CaEuFe4Si4 in #65, -3% biaxial strain in the (010) plane / PBEsol+SOC / largest atomic spin magnetic moment 6.309 μB / maximum magnitude of the site-projected orbital moment 0.505 μB
Sr2LuFeO6 in Fm-3m / GGA-PBEsol (remark: not the ground state) / largest atomic spin magnetic moment 2.339 μB
RuVO3 in #148 / GGA-PBEsol / largest atomic spin magnetic moment 1.128 μB
Mg5Ni3O8 in #166, spins up-up-down / r²SCAN / largest atomic spin magnetic moment 1.684 μB / relative energy E_rel (ferromagnetic start = 0) 7.847 meV per Ni atom
pentavanadium octasulfide in #12, +1% biaxial strain in the (100) plane / r²SCAN / largest atomic spin magnetic moment 1.971 μB / energy difference ΔE with respect to the unstrained lattice 1.719 meV atom⁻¹ / average in-plane stress (σ_xx + σ_yy)/2 (tensile > 0) 1.638 GPa; vs experimental value: unstrained V5S8 (C2/m): ordered moment 1.5 μB (for V, neutron diffraction)
MnBeZn2S4 in #121 / optB86b-vdW / largest atomic spin magnetic moment 4.201 μB
rokühnite (H4FeO2Cl2) / vdW-DF-cx / largest atomic spin magnetic moment 3.522 μB
Ca3GdNP2 in Immm / optPBE-vdW / largest atomic spin magnetic moment 6.739 μB
YUO4 in #123, +2.4% biaxial strain in the (001) plane / MGGAC / largest atomic spin magnetic moment 1.163 μB
Ag2MnSiSSe3 in #8 / HSE / largest atomic spin magnetic moment 4.449 μB
TiVO4 in I41md, +2% uniaxial strain along [100] / HSE / largest atomic spin magnetic moment 1.017 μB
RbPrSe2 in #166 / HSE (remark: doubtful: the run may have ended in a false, metastable or unconverged electronic or spin state) / largest atomic spin magnetic moment 1.991 μB
La2FeCoO6 in #148 / r2SCAN+SOC / largest atomic spin magnetic moment 3.935 μB / maximum magnitude of the site-projected orbital moment 0.018 μB
TiNiCl6 in #162 / PBE0 / largest atomic spin magnetic moment 1.609 μB
BeMnO2 in #122 / r2SCAN+SOC (remark: not the ground state) / largest atomic spin magnetic moment 4.458 μB / maximum magnitude of the site-projected orbital moment 0.000 μB
C12H36Cl12O6S6Tc3 in #2 / DD-RSH-CAM / largest atomic spin magnetic moment 2.725 μB
RbFeGaF6 in #149, +2.4% shear strain between [0001] and [1-100] / r²SCAN / largest atomic spin magnetic moment 3.591 μB / shear component of the stress tensor 0.311 GPa
Ca2NiN2 in I4/mmm / r²SCAN / largest atomic spin magnetic moment 1.073 μB
CuMnO2 in #2, +2% biaxial strain in the (001) plane, other dimensions held / GGA-PBEsol / largest atomic spin magnetic moment 3.520 μB / energy difference ΔE with respect to the unstrained lattice 5.870 meV atom⁻¹ / average in-plane stress (σ_xx + σ_yy)/2 (tensile > 0) 4.411 GPa; vs experimental value: unstrained CuMnO2 (triclinic low-temperature crednerite (C-1 setting), P-1): ordered moment 3.03 μB (for Mn, 4 K, neutron powder diffraction)
beta-oxygen (O), -2% biaxial strain in the (0001) plane / r2SCAN+D3(BJ)+SOC / largest atomic spin magnetic moment 0.831 μB / maximum magnitude of the site-projected orbital moment 0.000 μB
Pb4MnSe2Te3 in I4mm / GGA-PBEsol (remark: not the ground state) / largest atomic spin magnetic moment 4.375 μB
RbErS2 in #166 / HSE / largest atomic spin magnetic moment 2.964 μB
BaMn4O7 in #176 / HSE (remark: not the ground state) / largest atomic spin magnetic moment 4.062 μB
VSSe in #8, on the lattice of MoSSe / r2SCAN+D3(BJ) / largest atomic spin magnetic moment 1.109 μB